CaNi4Ge6 (space group I-42m) by PBEsol => cell volume per atom 15 A^3/atom
MgHfZn2 (space group Fm-3m), (110) surface, 9.1 Å film by r2SCAN => surface formation energy 1.4 J/m²
GeSiZr2 (space group Pmc2_1) by PET-OMat-S (machine-learned potential) => cell volume per atom 18 A^3/atom
beta-CoGa, Re_{Co}, on 1 of 16 sublattice sites by WC (remark: doubtful: it includes the strain energy of another functional's geometry) => substitutional energy 1.4 eV
K3SiTe3 (space group C2/m), B substituting for Si, 1 in 4 by PBEsol (remark: doubtful: the moment doesn't fit the electron count, so bands are partly filled on this k-mesh) => net spin magnetisation per cell 0.750 μB, highest spin moment of any atom 0.079 μB
FeMn4Ni5 (space group C2/m), (110) slab, 7.7 Å slab by HSE06 (remark: doubtful: it includes the strain energy of another functional's geometry) => surface formation energy 1.9 J/m²
X1-LSO, Na_{Lu} (site 2 of 2), on 1 of 8 sublattice sites by r2SCAN => computed widest DOS gap near the Fermi level E_F 4.411 eV, computed gap between the highest occupied and lowest unoccupied levels 0.424 eV; vs expt.: undoped Lu2SiO5 (C2/c): optical gap = 6.6 eV (8 K)
ErAgTe2 (space group P-421m) by MVS => highest spin moment of any atom 3.581 μB
AgCu3Se8Y4 (space group P3m1) by MACE-MPA-0 (machine-learned potential) => compression modulus 59 GPa
Co4Ni5 (space group I4/mmm), (100) slab, 7.4 Å slab by r2SCAN => work function Φ 4.5 eV
LaMg3 (space group P6_3/mmc), (0001) slab, 7.9 Å slab by r2SCAN => work function Φ 3.3 eV
Co3Pt (space group I4/mmm) by MACE-MPA-0 (machine-learned potential) => E_f -0.1 eV/atom
Sb5ScSe6Te3 (space group Cm), sheet, 1-layer slab by HSE06+D3 => computed smallest direct gap 1.444 eV
MgO7Zn6 (space group Cm), H_{i} (q = 0), vs. pure elements, 28 atoms/cell by MACE-MPA-0 (machine-learned potential) => formation enthalpy 0.9 eV
In6Ga2As4Sb3P (space group Fmm2) by PBEsol => cell volume per atom 29 A^3/atom
Al3As4Ga (space group I-42m), Cd_{Al} (site 1 of 2), on 1 of 12 sublattice sites by HSE06 => computed widest DOS gap near the Fermi level E_F 1.602 eV, computed gap between the highest occupied and lowest unoccupied levels 0.000 eV, net spin magnetisation per cell 1 μB, highest spin moment of any atom 0.106 μB; vs expt.: undoped Ga0.25Al0.75As (alloy, F-43m): band gap = 2.0 eV (300 K, indirect, Schottky barrier photoresponse)
Al3CuSi2Zr3 (space group P31m), In_{Al}, on 1 of 9 sublattice sites by N12 (remark: doubtful: it includes the strain energy of another functional's geometry) => substitutional energy 0.9 eV
CoIn2NiSb2 (space group R3m), (11-20) slab, 4.3 Å slab by PBEsol => surface formation energy 0.9 J/m²
Ce2N2Se (space group P-3m1) by HSE06 => length of lattice vector a 3.900 Å, lattice parameter c 6.916 Å, ρ_calc 7.058 g cm⁻³, mean nearest-neighbor separation 2.405 Å, minimum distance between any two atoms 2.242 Å; vs expt.: c = 7.048 Å (single crystal, single-crystal X-ray diffraction)
Al2NiSc (space group Cmcm), (001) slab, 16.6 Å slab by r2SCAN+rVV10 => work function Φ 4.1 eV
Cs2In3 (space group I4/mmm) by LDA => computed band-gap energy 0.0 eV
TlNO2 (space group P3121), (10-10) surface, 15.9 Å film by PBEsol => ionization energy 5.2 eV
BeSe2TeZn2 (space group P3m1), (11-20) slab, 9.9 Å slab by CHGNet 0.3.0 (machine-learned potential) => surface formation energy 0.3 J/m²
Ba2SiS4 (space group Ama2), neutral Ba vacancy (11-fold site), 28-atom cell by rVV10 (remark: doubtful: the moment doesn't fit the electron count, so bands are partly filled on this k-mesh) => net spin magnetisation per cell 1.001 μB, highest spin moment of any atom 0.303 μB